Calculated properties

When SnAg<sub>4</sub>In<sub>3</sub> (space group P-6m2, No. 187) is calculated with r²SCAN, the volume per atom is 21 Å³ per atom. When TiVW<sub>2</sub> (space group P4/mmm, No. 123) is calculated with GGA-PBEsol, the volume per atom is 15 Å³ per atom. When Ga3N2As (space group P63mc) is calculated with GGA-PBEsol, the volume per atom is 15 Å³ per atom. When Ag<sub>2</sub>AlBO<sub>4</sub> (space group I-4, No. 82) is calculated with WC, the volume per atom is 11 Å³ per atom. We ran GGA-PBEsol on ordered CaS<sub>0.5</sub>Se<sub>0.5</sub> (space group P4/mmm, No. 123) and found that its volume per atom is 24 Å³ per atom. When CaCN2 (space group P63/mmc) is calculated with PET-MAD-S 1.6 (machine-learned potential), the volume per atom is 15 Å³ per atom. Experimentally, CaCN2 (R-3m) has a volume of 14.54 Å³/atom (diffraction). When MgCd<sub>3</sub>Hg<sub>2</sub>Te<sub>6</sub> (space group P3m1, No. 156) (+3.6% uniaxial deformation along [1-100]) is calculated with MACE-MPA-0 (machine-learned potential), the volume per atom is 37 Å³ per atom. When In<sub>3</sub>Ga<sub>3</sub>SSe<sub>5</sub> (space group Cm, No. 8) (+0.5% equibiaxial strain in (001)) is calculated with r2SCAN+D3(BJ), the volume per atom is 27 Å³ per atom. When SrNi<sub>2</sub>As<sub>2</sub> (space group I4/mmm, No. 139) (+1.5% equibiaxial strain in (100)) is calculated with OFR2, the volume per atom is 18 Å³ per atom. We ran r²SCAN on L12 TiAl3 (space group Pm-3m) and found that its volume per atom is 15 Å³ per atom. We ran HISS on Ba<sub>3</sub>La (space group P-6m2, No. 187) and found that its volume per atom is 57 Å³ per atom. We ran HSE06 on silver aluminum diselenide (space group P3m1, No. 156) (-1.5% uniaxial deformation along [1-100]) and found that its volume per atom is 21 Å³ per atom. Measurements on unstrained AgAlSe2 (I-42d) find a volume of 23.83 Å³/atom (diffraction). We ran WC on ordered Zn<sub>0.5</sub>Cd<sub>0.5</sub>Se<sub>0.25</sub>S<sub>0.75</sub> (space group P1, No. 1) and found that its volume per atom is 22 Å³ per atom. We ran PET-MAD-S 1.6+D3(BJ) (machine-learned potential) on bromine (space group P2<sub>1</sub>/c, No. 14) (remark: doubtful: it relaxed to a cell whose proportions differ from the given one's by over 8%) and found that its volume per atom is 32 Å³ per atom. When Br (Cmce) is measured, the volume is 31.89 Å³/atom (5 K, diffraction). We ran BEEF-vdW on HgZn2CdSSe3 (space group Cm) (-0.75% biaxial strain in the (001) plane) and found that its volume per atom is 26 Å³ per atom. We ran HSE06 on SrPt<sub>2</sub>Zn<sub>3</sub> (space group P6/mmm, No. 191) and found that its volume per atom is 19 Å³ per atom. When AgCu<sub>2</sub>Al<sub>2</sub> (space group Cm, No. 8) is calculated with r2SCAN+rVV10+SOC, the volume per atom is 14 Å³ per atom. We ran r²SCAN on Mg3YAu4 (space group P4/mmm) and found that its volume per atom is 19 Å³ per atom. We ran BEEF-vdW on LiO<sub>2</sub>Cl (space group Cmcm, No. 63) (P = 1 GPa) and found that its volume per atom is 15 Å³ per atom. Measurements on LiO2Cl (P42/ncm) at ambient pressure find a volume of 14.35 Å³/atom (293 K, diffraction). We ran GGA-PBEsol on C<sub>3</sub>Si<sub>2</sub> (space group Imm2, No. 44) and found that its volume per atom is 9 Å³ per atom. We ran r2SCAN+D3(BJ) on Zr<sub>3</sub>S<sub>5</sub>Te (space group P3m1, No. 156) and found that its volume per atom is 24 Å³ per atom. We ran GGA-PBEsol on Ba2CaAu (space group P4/mmm) and found that its volume per atom is 40 Å³ per atom. When Rb2CrF4 (space group I4/mmm) is calculated with r²SCAN, the volume per atom is 18 Å³ per atom. We ran MS2 on ZrRu<sub>3</sub>B (space group Pm-3m, No. 221) and found that its volume per atom is 14 Å³ per atom.